With r²SCAN, we obtain for Nd7Mn9O28 (Pm) a cell volume per atom of 11.6 A^3/atom.
Calculations on PbHgO3 (P63/mmc) with r²SCAN yield a cell volume per atom of 21.8 A^3/atom.
With r2SCAN+U, we obtain for MnGaV2O8 (P-1) a cell volume per atom of 11.6 A^3/atom.
Experimentally, SiO2 (Cc) has a volume of 14.74 Å³/atom (diffraction). Calculations on silica (Cc) with r²SCAN yield a cell volume per atom of 15.0 A^3/atom.
Experiment gives CuMoO4 (P-1) a volume of 11.13 Å³/atom (diffraction). Calculations on CuMoO4 (P21/c) with r2SCAN+U yield a cell volume per atom of 14.2 A^3/atom.
Calculations on Gd7ScW12O48 (R3) with HSE yield a cell volume per atom of 22.8 A^3/atom.
With r2SCAN+rVV10, we obtain for Mg4TeSe3 (R3m) a cell volume per atom of 27.8 A^3/atom.
Calculations on full-Heusler Sr2AuBi with r2SCAN+rVV10 yield a cell volume per atom of 31.0 A^3/atom.